First-principles data

We ran PBEsol on VCr₂C₂ in Cmc2₁, #36 and found that its heat of formation is -0.3 eV per atom. When Mn4Al11 in P-1 is calculated with PBEsol, the heat of formation is -0.3 eV per atom. Measurements on it find a formation enthalpy of -318.1 kJ/mol. When Mn5Fe in Cmmm is calculated with r2SCAN, the heat of formation is 0.0 eV per atom. We ran r2SCAN+rVV10 on orthorhombic Sr₂Si in Pnma, #62 and found that its heat of formation is -0.5 eV per atom. Experiment gives it a formation enthalpy of -119.1 kJ/mol (powder, 298 K, Knudsen effusion mass spectrometry and weight loss). We ran r2SCAN on Li2Fe(CO3)2 in P21/c and found that its heat of formation is -1.7 eV per atom. When ferroelectric LiTaO3 in R3c is calculated with r2SCAN, the heat of formation is -3.0 eV per atom. Experimentally, it has a formation enthalpy of -1419.2 kJ/mol, or -2.9418 eV/atom (hexagonal, 298 K). When Li3Pd2H4 in C2/m is calculated with r2SCAN, the heat of formation is -0.4 eV per atom. When Sc3NiC4 in Immm is calculated with r2SCAN, the heat of formation is -0.5 eV per atom. We ran r2SCAN on RaGe in Cmcm, #63 and found that its heat of formation is -0.6 eV per atom. We ran r2SCAN on Co6Al5Si in Cmmm and found that its heat of formation is -0.5 eV per atom. We ran r2SCAN on Sr₂Ru₃O₈ in C2/m, #12 and found that its heat of formation is -1.8 eV per atom. We ran r2SCAN on Fe₃Co₂ in R3̄m, #166 and found that its heat of formation is -0.2 eV per atom. When TaMnAl in Imma is calculated with r2SCAN, the heat of formation is -0.3 eV per atom. When Gd₃CuO₆ in P1̄, #2 is calculated with r2SCAN, the heat of formation is -3.0 eV per atom. We ran HSEsol on SrZn2N2 in P-3m1 and found that its heat of formation is -0.4 eV per atom. When LaAsTe₃ in Pna2₁, #33 is calculated with r2SCAN, the heat of formation is -0.9 eV per atom. We ran HSE06 on CsKTe₃ in Cmc2₁, #36 and found that its heat of formation is -0.8 eV per atom. When Fe₄Ta₂O₉ in Cc, #9 is calculated with r2SCAN+U, the heat of formation is -2.3 eV per atom. We ran HSE06 on ErScO3 in Pnma and found that its heat of formation is -3.7 eV per atom. When FeWO₄ in P1̄, #2 is calculated with HSE06, the heat of formation is -2.0 eV per atom. Experimentally, FeWO4 (P2/c) has a formation enthalpy of -1155 kJ/mol (298 K). When Li2Sc(HPO4)(PO4) in P21 is calculated with r2SCAN, the heat of formation is -2.7 eV per atom. When theta-CuAl₂ is calculated with r2SCAN, the heat of formation is -0.2 eV per atom. As measured, CuAl2 (I4/mcm) has a formation enthalpy of -9.75 kcal/mol (298 K). We ran r2SCAN on cubic MgZrF₆ and found that its heat of formation is -4.0 eV per atom. When Ba₃CrO₅ in I4/mcm, #140 is calculated with r2SCAN+U, the heat of formation is -2.8 eV per atom. We ran r2SCAN on CaB₂C₆ in Amm2, #38 and found that its heat of formation is -0.2 eV per atom. When Zr5GaSn3 in P63/mcm is calculated with r2SCAN, the heat of formation is -0.7 eV per atom. When SrCeN₂ in R3̄m, #166 is calculated with r2SCAN, the heat of formation is -1.4 eV per atom. We ran r2SCAN on Li₂CdGeSe₄ in I4̄, #82 and found that its heat of formation is -0.9 eV per atom. When NaCuS₂ in P2₁/c, #14 is calculated with r2SCAN+rVV10, the heat of formation is -0.6 eV per atom. We ran r2SCAN on stannite Cu2CdSnS4 in I-42m and found that its heat of formation is -0.5 eV per atom.